Computed values

r²SCAN run on CsZnPO4 (Pnma) finished: magnetic moment = 0.00 μB per atom
G0W0 with the Bethe-Salpeter equation (from r²SCAN) run on molybdic oxide (P6_3/m) (remark: estimated for the indirect exciton, with the direct one at 3.43 eV) finished: calculated Eg^opt (G0W0+BSE) = 3.29 eV [lab value: MoO3 (Pnma): band gap 2.9 eV (crystalline)]
r²SCAN+rVV10 run on beryllium difluoride (P1) finished: magnetic moment = 0.00 μB per atom
r²SCAN+rVV10 run on AsBiO3 (Cc) finished: magnetic moment = 0.00 μB per atom
r²SCAN run on C2PaTa (R-3m) finished: enthalpy of formation = -0.68 eV/atom
r²SCAN+rVV10 run on AcSbTe3Se (P4/nmm) finished: hyperbolic bandwidth = 2.67 eV, CIELAB chroma = 9, lightness L* = 85, a* (CIE 1976 L*a*b*) = 1, b* = 9, lowest principal plasma energy = 0.28 eV
r²SCAN+rVV10 run on C4Ca3N4Ru (R3m) finished: low-frequency dielectric constant = 16.5
r²SCAN run on PPt3Sr (P4mm) finished: enthalpy of formation = -0.93 eV/atom
r²SCAN+U run on LT-lithium cobaltate finished: calculated E_gap = 2.96 eV
PBEsol run on cadmium(II) iodate (P2_1) finished: average volume per atom = 15.7 Å3/atom [lab value: Cd(IO3)2 (P212121): volume 15.86 Å³/atom (diffraction)]
r²SCAN+rVV10 run on lithium tetraiodozincate (Pmn2_1) finished: low-frequency dielectric constant = 5.2
r²SCAN run on Lu3Pb2Po2Sc (R3m) finished: crystal density = 9.85 g/cm3, formation energy ΔEcp relative to the most competing phases = 37 meV/atom, cohesive energy Ec = 4.19 eV/atom, density of states at the Fermi energy = 0.13 per eV per atom
PBEsol+U+V run on ferrous selenide (P4/nmm), element: Fe finished: average linear-response Hubbard U = 5.64 eV, average metal–ligand intersite Hubbard V from linear response = 0.24 eV, d character of the VBM (PBEsol+U+V) = 28 %
r²SCAN+rVV10 run on MoS5Ti (Pmn2_1), temperature: 300 finished: lattice thermal conductivity along the most conductive direction at 300 K (BTE, r2SCAN) = 15.54 W m⁻¹ K⁻¹, direction-averaged phonon thermal conductivity of the isotopically pure crystal at 300 K from the Boltzmann transport equation with r2SCAN = 10.81 W m⁻¹ K⁻¹, 4ph scattering rate Γ_4ph normalised by the total rate for heat-carrying modes at 300 K (BTE with r2SCAN force constants) = 19 %, mean free path above which phonons carry half of the heat at 300 K (Boltzmann transport, r²SCAN) = 37.8 nm
PBEsol, with HSE06's band energies run on YHSe (P63/mmc), carriers: holes finished: μp along the axis of maximum hole mobility, from full matrix elements = 290 cm²/(V s), μh ⊥ c (tetragonal, trigonal or hexagonal) = 290 cm²/(V s), c-axis hole mobility (tetragonal, trigonal or hexagonal crystal) = 69 cm²/(V s), hole mobility weighted by the density-of-states effective mass to the power 3/2 = 53 cm²/(V s), hole momentum relaxation time = 34 fs, p-type Seebeck coefficient magnitude predicted by that model for 10¹⁸ carriers/cm³ = 350 μV K⁻¹
HSE06, on the structure from r²SCAN+rVV10 run on Al2TeSe4 (I4/m) finished: ε∞ (HSE06) = 7.90